SbF<sub>3</sub> (Ama2) | HSEsol | lattice parameter along the a axis 7.052 Å | unit-cell parameter b 7.451 Å | c lattice constant 4.986 Å; vs measured: a = 7.26, b = 7.46, c = 4.95 Å (single crystal, single-crystal diffraction, on the paper's own axes)
Ti<sub>4</sub>O<sub>7</sub> (P-1) | PBE | net magnetic moment μ 0.08 μ_B/atom
NaBH4 (P42/nmc) | r2SCAN+rVV10 | lattice parameter along the a axis 4.260 Å | c lattice constant 5.766 Å; vs measured: a = 4.332 Å (low-temperature tetragonal, below 190 K, X-ray diffraction)
Fe<sub>5</sub>Tb<sub>3</sub>O<sub>12</sub> garnet | PET-OMat, Reuss's bound at 300 K, on a structure that the potential relaxed and DFT didn't | bulk modulus B<sub>0</sub> 141 GPa
full-Heusler SnMnPd<sub>2</sub> | MACE-MPA-0 (a learned potential that was trained on PBE), at its own relaxed structure and not DFT's | mean atomic volume 16.5 Å³/atom; vs measured: volume 16.25 Å³/atom (diffraction)
Cd<sub>4</sub>As<sub>2</sub>Br<sub>3</sub> (Pa-3), on the r2SCAN+rVV10 structure | HISS | calculated E<sub>g</sub> 2.20 eV
A15 V<sub>3</sub>Ge | PBEsol | lattice parameter along the a axis 4.704 Å; vs measured: a = 4.78 Å (A15)
ulexite (NaCaB<sub>5</sub>O<sub>6</sub>(OH)<sub>6</sub>·5H<sub>2</sub>O) | PBE | lattice parameter along the a axis 6.712 Å | unit-cell parameter b 8.892 Å | c lattice constant 12.968 Å | lattice angle α 104.90 deg | angle between the a and c axes 90.23 deg | γ 109.50 deg
EuB<sub>6</sub> (Pm-3m) | vdW-DF2 | formation energy per atom -0.51 eV atom⁻¹
NaB<sub>3</sub>O<sub>5</sub> (P2<sub>1</sub>/c) | PBEsol | calculated min. direct gap 5.30 eV
ScCl<sub>3</sub> (R-3) | rVV10 | formation energy per atom -2.34 eV atom⁻¹; vs measured: formation enthalpy -925.1 kJ/mol (298 K)
NbKO<sub>3</sub> (Pm-3m) | MS2 | mean atomic volume 12.8 Å³/atom; vs measured: NbKO3 (P4mm): volume 12.98 Å³/atom (diffraction)
alamosite (PbSiO<sub>3</sub>) | r2SCAN0 | formation energy per atom -2.40 eV atom⁻¹; vs measured: formation enthalpy -273.83 kcal/mol, or -2.3749 eV/atom (alamosite)
MnAl2O4 spinel (Fd-3m) | HSE06+D3 (remark: D3 may have made this false) | shear modulus (isotropic average) 84.4 GPa | Young's modulus (isotropic average) 223 GPa | Poisson's ratio of a randomly oriented polycrystal 0.323 | elastic stiffness c11 284 GPa | elastic stiffness c12 174 GPa | elastic stiffness c13 174 GPa; vs measured: shear modulus 88.7 GPa (single crystal, Brillouin scattering), C11 271.3 GPa (single crystal, Brillouin scattering), C12 164.8 GPa (single crystal, Brillouin scattering)
Ni<sub>2</sub>LuB<sub>2</sub>C (I4/mmm) | optB88-vdW | lattice parameter along the a axis 3.470 Å | c lattice constant 10.552 Å; vs measured: a = 3.464, c = 10.631 Å (diffraction)
ZnGd<sub>2</sub>BaO<sub>5</sub> (Pnma) | r2SCAN0 (remark: in its own antiferromagnetic order) | net magnetic moment μ 0.00 μ_B/atom
chalcopyrite ZnGeP<sub>2</sub> (I-42d) | PBE+D3 | formation energy per atom -0.21 eV atom⁻¹; vs measured: formation enthalpy -96.7 kJ/mol
Cr<sub>2</sub>S<sub>3</sub>O<sub>12</sub> (R-3) | r2SCAN | lattice parameter along the a axis 8.135 Å | c lattice constant 22.073 Å; vs measured: a = 8.132, c = 21.943 Å (hexagonal)
MnCo<sub>2</sub>Ge (Fm-3m) | vdW-DF3-opt2 | net magnetic moment μ 1.25 μ_B/atom; vs measured: saturation moment per atom 1.267 μB (5 K, SQUID magnetometry)
YCu2 (Imma) | RPBE | elastic stiffness c33 109 GPa | elastic stiffness c44 14.7 GPa | elastic stiffness c66 15.5 GPa
CuSO<sub>4</sub>·5H<sub>2</sub>O (P-1) | LDA | spin moment of copper 0.67 μB
hexagonal Mn<sub>3</sub>Ge (P6<sub>3</sub>/mmc) | B3LYP | spin moment of manganese 4.14 μB; vs measured: ordered moment 2.5 μB (for Mn, roughly, at 100 K, by neutron diffraction, on a powder)
perovskite TiYO<sub>3</sub> (Pnma) | r2SCAN0 | shear modulus (isotropic average) 77.6 GPa | Young's modulus (isotropic average) 206 GPa | Poisson's ratio of a randomly oriented polycrystal 0.328 | elastic stiffness c11 325 GPa | elastic stiffness c12 173 GPa | elastic stiffness c13 169 GPa
FeNbSb (F-43m) | vdW-DF-cx | elastic stiffness c33 336 GPa | elastic stiffness c44 69.1 GPa | elastic stiffness c66 69.1 GPa